Computed values

tetragonal rutile SnO₂ was studied in G0W0 with the Wannier-Mott model (from r2SCAN) (remark: with the binding by the Wannier-Mott model), where its computed optical gap by G0W0 and the Bethe-Salpeter equation equals 3.26 eV and its energy of the lowest direct exciton by G0W0 and the Bethe-Salpeter equation equals 3.26 eV. Experiment gives it a band gap of 3.6 eV (rutile, single crystal).
monoclinic MoO₂(NO₃)₂ in P2₁/c, No. 14 was studied in r2SCAN+rVV10, where its density equals 2.89 g/cm³, its energy above competing phases equals -8 meV/atom and its cohesive energy equals 4.39 eV/atom.
Within r2SCAN0, cubic Mg₇PdSc₁₆O₃₂ in P4̄3m, No. 215 is found to have a computed band gap of 3.77 eV.
Within r2SCAN meta-GGA, the (201̄) face of monoclinic AuGe₂Si₂₁O₄₈ in C2, No. 5 (remark: may be polar) is found to have a surface energy of 1.50 J/m².
α-Na₂MgPb was studied in optB86b-vdW, where its volume equals 28.5 Å³ per atom. Measurements on it find a volume of 28.75 Å³/atom (293 K, diffraction).
The (001) face of orthorhombic As₂O₅ was studied in r2SCAN meta-GGA, where its surface energy equals 0.77 J/m².
Within r2SCAN meta-GGA, rhombohedral Sc₅AsSe₄ in R3̄m, No. 166 is found to have an energy of formation of -1.79 eV per atom.
The (114) face of tetragonal Nb₇W in I4/mmm, No. 139 was studied in r2SCAN meta-GGA (remark: on (114), nearest to Nb, at a higher saddle than the lowest, with the bond at 1.07 Å), where its transition-state energy for splitting H2O in r2SCAN equals -0.527 eV.
monoclinic Cs₈Hg₇TiH₈F₄₈ in Cm, No. 8 was studied in r2SCAN meta-GGA, where its density equals 4.85 g/cm³, its energy above competing phases equals 3 meV/atom and its cohesive energy equals 2.92 eV/atom.
Within r2SCAN meta-GGA, the (100) surface of Ca4As2S in I-42d is found to have a surface energy of 0.68 J/m².
Within r2SCAN meta-GGA, cubic ordered Hf₀.₂₅Ti₀.₇₅N in Pm3̄m, No. 221 is found to have a bulk modulus of 287 GPa.
monoclinic Mg₃Al₁₄O₂₄ in Cm, No. 8 was studied in HSE06 hybrid DFT, where its computed least direct gap equals 6.63 eV.
A dilute Nb impurity in tetragonal V₅SiC₂ in I4/mcm, No. 140 was studied in r2SCAN meta-GGA, where its heat of solution of Nb equals 0.15 eV, its heat of solution of Nb at saturation equals 0.72 eV and its change of volume by one atom of Nb equals 5.0 Å³.
KScO2 in R-3m was studied in HSE06 hybrid DFT, where its computed least direct gap equals 5.90 eV.
Within r2SCAN meta-GGA, skutterudite RhAs₃ is found to have a net moment of 0.00 μB per atom.
Within r2SCAN+rVV10, tetragonal Cu₈Ga in I4/mmm, No. 139 is found to have an energy of formation of -0.05 eV per atom.